Calculated properties

Formula	Symmetry	System	experiment	Method	Remark	Result
ordered Ga0.875Al0.125Sb	Pmm2, no. 25	-	-	PET-MAD-S 1.6 (machine-learned potential)	-	ΔEf -0.24 eV atom⁻¹
VNbS4	P-6m2	-	-	rVV10	-	magnetization M 0.19 μ_B/atom
TiSiC2	P63mc	+0.8% biaxial strain in the (11-20) plane	-	GGA-PBE	doubtful	static dielectric constant κ 19.5
BiCaO3	P21/c, no. 14	-	-	r²SCAN	-	density ρ 6.826 g/cm3; ⟨dNN⟩ 2.185 angstrom; lattice parameter a 5.757 angstrom; b 6.028 angstrom; unit cell dimension c 10.10 angstrom; interaxial angle β in the conventional cell 124.4 °
potassium niobium oxide	Pm-3m, no. 221	-	a = 4.007 Å (perovskite, single lattice constant given, cubic cell implied), density = 4.634 g/cm³ (cubic perovskite, calculated from crystal structure)	GGA-PBEsol	-	lattice parameter a 3.986 angstrom; density ρ 4.719 g/cm3; ⟨dNN⟩ 2.158 angstrom; smallest separation between any niobium atom and another atom 1.993 angstrom
diamond (carbon)	-	-	volume = 5.67 Å³/atom (313 K, diffraction)	r²SCAN	-	mean atomic volume 5.7 Å^3/atom
AlTa	P4/mmm, no. 123	in the unit cell of VAl	-	MACE-MPA-0 (machine-learned potential)	-	elastic stiffness coefficient c11 519.8 GPa; elastic stiffness coefficient c12 144.3 GPa; elastic stiffness coefficient c13 200.8 GPa; elastic stiffness coefficient c33 394.4 GPa; elastic stiffness coefficient c44 144.4 GPa
ZrSi5C6	P3m1, no. 156	-	-	r²SCAN	-	mh* (harmonic average over directions) 0.832 m0
zinc pyroarsenate	C2/m, no. 12	+2% (010) biaxial strain	-	r²SCAN	-	mh* (harmonic average over directions) 1.525 m0; E_strained − E_unstrained 4.785 meV/atom; avg. in-plane stress (+ = tension) 3.362 GPa
PbHgMn4	P-6m2, no. 187	-1.2% (10-10) biaxial strain	-	GGA-PBEsol	doubtful	E_strained − E_unstrained 2.590 meV/atom
ScY	P-6m2, no. 187	+2.4% (0001) biaxial strain	-	PBEsol+SOC	-	electronic DOS in a window of about ±0.2 eV centered on the Fermi energy 1.918 states/eV per atom; mean carrier speed at the Fermi energy 2.503 10⁵ m/s
HfWN2	P-6m2	+3.38% shear strain between [0001] and [11-20]	-	PET-OMat-S (machine-learned potential)	-	E_strained − E_unstrained 5.680 meV/atom; shearing stress 5.004 GPa